Simulation summary

| Formula | Space group | System | Functional | Remark | Result | measured |
|---|---|---|---|---|---|---|
| Cd2HgSSe2 | #156 | (11-20) face, d_slab = 8.5 Å | GGA-PBEsol | - | electron affinity χ 4.5 eV | - |
| Al6Cu2NiPt | #156 | neutral missing aluminum atom (v(Al)) (site 3 of 6), supercell of 30 atoms | HSEsol | - | N(E) within ~0.4 eV of E_F 0.189 states/eV per atom | - |
| Pd4Cu3Ga2 | - | (10-10) film, about 7 Å thick (on the ordered crystal's own axes), with Mn for the outermost Cu | HISS | doubtful | spin polarization near the Fermi level 4.82 % | - |
| Co2HfSc | #123 | (110) face, d_slab = 4.4 Å | r²SCAN | - | magnetization M 0.1 μB per atom | - |
| CdK2O2 | #60 | (010) face, d_slab = 12.3 Å | r2SCAN+D3(BJ)-ATM | - | computed E_g^dir 1.605 eV | - |
| ordered Cd0.875Hg0.125S0.75Te0.25 | #156 | neutral missing sulfur atom (v(S)) (site 6 of 6), supercell of 48 atoms | TM | - | computed widest band gap in the vicinity of the Fermi level 0.207 eV; computed HOMO-LUMO energy gap ΔE_HL 0.207 eV | - |
| FeGe4NiY2 | #38 | (010) face, d_slab = 10.2 Å | HSE | - | N(E) within ~0.2 eV of E_F 0.346 states/eV per atom; spin polarization near the Fermi level 6.66 %; maximum atom-resolved spin moment 3.243 μ_B | - |
| SbSc2Se | #62 | - | r²SCAN | - | unit-cell edge length a 6.839 Å; b 4.027 Å; lattice parameter c 13.59 Å; ρ 5.158 g/cm^3; average distance from each atom to its closest neighbor 2.730 Å; shortest interatomic distance 2.619 Å | - |
| CoRh7 | #225 | neutral cobalt-on-rhodium antisite (Co(Rh)) (next to 2 Co and 10 Rh), 32-atom host supercell, Rh-rich regime | GGA-PBEsol | not the ground state | E_f -0.1 eV | - |
| BeCd4Te5 | #44 | (100) face, d_slab = 8.9 Å | mBEEF | doubtful: it includes the strain energy of another functional's geometry | E_surf 0.2 J m-2 | - |
| Ag2SnZn2 | #127 | - | r²SCAN | - | computed E_g 0.0 eV | - |
| CaHfIr | #129 | - | GGA-PBEsol | - | average volume per atom 24 A^3/atom | - |
| PbSn3Ti12 | #44 | - | GGA-PBEsol | - | N(E) within ~0.4 eV of E_F 1.162 states/eV per atom; polycrystalline shear modulus in the Voigt-Reuss-Hill approximation 42.33 GPa; Young's modulus (Voigt–Reuss–Hill average) 114.1 GPa; highest phonon frequency at q = 0 for the cell used in the calculation 278.8 cm⁻¹; enthalpy of mixing ΔH_mix from the Cmcm end members Ti3Sn and Ti3Pb 0.539 meV atom⁻¹; ν (Hill average) 0.347 | - |
| AlMo2Ti3 | #123 | - | GGA-PBEsol | - | elastic tensor component C33 223.0 GPa; elastic tensor component C44 21.58 GPa; ν (Hill average) 0.379; speed of sound (longitudinal, polycrystalline) 5.693 km s⁻¹; transverse wave speed c_T in a polycrystalline solid 2.514 km s⁻¹; θ_D from elastic constants 338.1 K | - |
| ordered In0.875Ga0.125As0.5Sb0.5 | #6 | substitutional silicon on the arsenic site (Si(As)) (site 1 of 4), 1 of 8 replaced | r2SCAN+SOC | doubtful: it includes the strain energy of another functional's geometry | energy of substitution 1.2 eV | - |
| AsFSrZn | - | (100) slab, approximately 8 Å thick, with Sb on the outermost As sites | GGA-PBEsol | - | average distance from each atom to its closest neighbor 2.448 Å; geometric thickness (center to center of the outermost atoms) 6.979 Å; nearest-neighbor distance between a substituted site and the rest of the film 2.522 Å | - |
| Bi3SbTe2 | C2/c | (010) surface, 20.9 Å film | HSE | - | vacuum work function 3.9 eV | - |
| tantalum diselenide (TaSe2) | #187 | substitutional bromine on the selenium site (Br(Se)) (site 1 of 4), 1 of 24 replaced | HSE06+D3(BJ) | - | energy of substitution -0.4 eV | - |
| O6RaSb2 | #12 | - | GGA-PBEsol | doubtful: the cell isn't fully relaxed | harmonic mean of the directional hole effective masses 1.992 mₑ | - |
| Al3Ru2 | #139 | substitutional copper on the ruthenium site (Cu(Ru)), 1 of 10 replaced | HSEsol | - | N(E) within ~0.4 eV of E_F 0.177 states/eV per atom | - |
| AuN2Se | #2 | - | evGW0@r2SCAN | - | computed E_g 2.6 eV | - |
| ordered Ag5ZnAs0.5P0.5 | #139 | - | BEEF-vdW | - | average volume per atom 19 A^3/atom | - |
| L10 IrNb | - | substitutional yttrium on the niobium site (Y(Nb)), 1 of 16 replaced | r²SCAN | - | N(E) within ~0.4 eV of E_F 0.788 states/eV per atom | - |
| MgSSe2Zn2 | #119 | (100) face, d_slab = 4.0 Å | DFT-LDA | - | computed E_g 2.5 eV | - |
| Ba2BiNSr | #10 | substitutional silicon on the bismuth site (Si(Bi)), 1 of 6 replaced | BEEF-vdW | doubtful | net μ_spin per cell 0.084 μ_B; maximum atom-resolved spin moment 0.002 μ_B | - |
| Al2BP3 | #44 | (100) face, d_slab = 9.0 Å | DFT-LDA | doubtful: it includes the strain energy of another functional's geometry | E_surf 1.0 J m-2 | - |
| AuRbS2 | #127 | (100) face, d_slab = 15.3 Å | r2SCAN+SOC | - | E_surf 0.2 J m-2 | - |
| CoGaRuV | #99 | - | TM | - | magnetization M 0.3 μB per atom | CoGaRuV (alloy, Pm-3m): saturation moment per atom 0.21 μB (5 K, VSM magnetisation isotherm up to 40 kOe) |
| AtI3N4Zr4 | #42 | - | r2SCAN+rVV10 | doubtful: it includes the strain energy of another functional's geometry | enthalpy of mixing ΔH_mix from the Pmmn end members ZrNAt and ZrNI -0.007 meV atom⁻¹ | - |
| ordered Mg0.5Zn0.5SiO3 | #15 | (001) face, d_slab = 9.9 Å | r2SCAN+D3(BJ) | - | electron affinity χ 3.7 eV | - |
| Pd4Au | Immm | - | vdW-DF-cx | - | N(E) within ~0.2 eV of E_F 1.859 states/eV per atom | - |
| NaAlSn2O6 | R3 | - | GGA-PBEsol | - | bulk modulus K 154 GPa | - |